formula  symmetry  system  method  remark  result  experiment
Al5InP3Sb3  P3m1, No. 156  -  MACE-MPA-0 (machine-learned potential)  without LO-TO splitting  highest phonon wavenumber at q = 0 (without LO–TO splitting) 402 cm^-1  -
Ba2ClSb  R-3m, No. 166  -  PBEsol  -  volume 38.1 Å^3/atom  -
CdHg2Se5Zn2  I-4m2, No. 119  +1% biaxial strain in the (001) plane  r²SCAN+SOC  -  volume 26.6 Å^3/atom  -
TaCoRh2  P4/mmm  -  PBEsol  -  volume 13.4 Å^3/atom  -
inverse Heusler FeGaMn2  F-43m, No. 216  -  PET-OMat-S (machine-learned potential)  -  volume 11.9 Å^3/atom  -
InPd3  Pm-3m, No. 221  +0.75% biaxial strain in the (111) plane  r2SCAN  -  unit-cell parameter a 4.010 Å; density 11.18 g/cm³; nearest-neighbor distance averaged over all atoms 2.822 Å; distance from indium to the closest atom in its first coordination shell 2.822 Å; longest In bond length in the first coordination shell 2.849 Å; strain along the (111) plane normal -0.675 %  -
PSi  P-3m1, No. 164  -1% biaxial strain in the (0001) plane  rev-vdW-DF2  -  volume 20.3 Å^3/atom  unstrained PSi (Cmc21): volume 20.64 Å³/atom (293 K, diffraction)
Nb2VW3  P4/mmm, No. 123  -  vdW-DF3-opt2  -  calculated Eg 0.00 eV  -